DFT results

Task: estimate the MGGAC result for a rhombohedral AgTlO2(11-20) slab in R-3m (6.9 Å slab).
Answer: E_vac − E_VBM 5.33 eV

Q: What does HISS give for the (11-20) surface of CsLaTe2 in R3m (4.7 Å film)?
A: The E_vac − E_VBM is 5.54 eV.

Q: What does PBEsol give for an orthorhombic Lu2ZrO5(001) slab in Cmcm (10.7 Å slab)?
A: The E_vac − E_VBM is 4.59 eV.

Q: What does HSE06 give for the (100) surface of PrSF in P4/nmm (5.8 Å film)?
A: The E_vac − E_VBM is 5.82 eV.

Q: What does HLE16 give for a monoclinic CdSnAsSb(010) slab in Cc (4.5 Å slab)?
A: The E_vac − E_VBM is 6.11 eV.

Task: estimate the r²SCAN+D3(BJ)-ATM result for a (100) slab of tetragonal AcOBr (actinium oxybromide) in P4/nmm (10.7 Å slab).
Answer: E_vac − E_VBM 5.53 eV

Q: What does PBEsol give for an orthorhombic CuBiS2(100) slab in Fdd2 (3.8 Å slab)?
A: The E_vac − E_VBM is 4.41 eV.

Q: What does HSE12s give for the (100) surface of In3Al2N2P3 in Imm2 (5.6 Å film)?
A: The E_vac − E_VBM is 5.34 eV.

Task: estimate the PBEsol result for a triclinic ScSeS(110) slab in P-1 (11.5 Å slab).
Answer: E_vac − E_VBM 5.83 eV

Q: What does HSE06 give for the (110) surface of SnSe in I4/mmm (12.1 Å film)?
A: The E_vac − E_VBM is 4.39 eV.
When SnSe (orthorhombic (GeS-type, Pnma)) is measured, the ionisation energy is 4.92 eV ((100) face, XPS secondary cut-off).

Task: estimate the HSE06 result for the (100) surface of Ga2Al3Sb5 in I-4m2 (6.5 Å film).
Answer: E_vac − E_VBM 5.17 eV

Q: What does HSE06 give for a trigonal KFeMo2O8(10-10) slab in P-3m1 (4.9 Å slab) (remark: doubtful: the run may have ended in a false, metastable or unconverged electronic or spin state)?
A: The E_vac − E_VBM is 6.03 eV.